H_i⁰ in M'-yttrium tantalate (space group P2/c) (supercell size: 24 atoms) was studied in RPBE, where its computed largest spacing between adjacent energy levels near the Fermi level equals 3.561 eV and its computed gap between the highest occupied and lowest unoccupied levels equals 0.417 eV. Experimentally, YTaO4 (P2/c) has an optical gap of 5.1 eV (at an unstated temperature, from absorption and luminescence, on a powder).
A neutral Ge-on-Hf antisite (6-fold site) in HfGe2N4 (space group R3m) (28-atom cell) was studied in DFT-PBEsol, where its computed largest spacing between adjacent energy levels near the Fermi level equals 1.097 eV and its computed gap between the highest occupied and lowest unoccupied levels equals 1.097 eV.
Within HSE03, Y2Sc2Si2O9F (space group P1) (closely spaced impurity pair) is found to have a computed largest spacing between adjacent energy levels near the Fermi level of 3.485 eV and a computed gap between the highest occupied and lowest unoccupied levels of 3.485 eV.
Mg2PCl (space group P3m1) was studied in HSE06@PBE, where its computed largest spacing between adjacent energy levels near the Fermi level equals 2.556 eV and its computed gap between the highest occupied and lowest unoccupied levels equals 2.556 eV.
Within PW91, rhodium(III) oxide (space group R-3c) is found to have a computed largest spacing between adjacent energy levels near the Fermi level of 0.563 eV and a computed gap between the highest occupied and lowest unoccupied levels of 0.563 eV. Measurements on Rh2O3 (R-3c) find a band gap of 1.4 eV (I).
Within DFT-PBEsol, As_Se (site 2 of 2) in Cd4SSe2Te (space group Pm) (25% arsenic, +2.25% biaxial epitaxial strain on (010), i.e. {11-20} referred to the hexagonal parent cell) is found to have a computed largest spacing between adjacent energy levels near the Fermi level of 0.228 eV and a computed gap between the highest occupied and lowest unoccupied levels of 0.000 eV.
Within HSE06@PBE, MgZn2O3 (space group P3m1) is found to have a computed largest spacing between adjacent energy levels near the Fermi level of 2.997 eV and a computed gap between the highest occupied and lowest unoccupied levels of 2.997 eV. Measurements on MgZn2O3 (alloy, P63mc) find a band gap of 3.99 eV (film, optical transmission).
MgCd2Zn3O6 (space group P3m1) was studied in HSE06@PBE, where its computed largest spacing between adjacent energy levels near the Fermi level equals 1.763 eV and its computed gap between the highest occupied and lowest unoccupied levels equals 1.763 eV.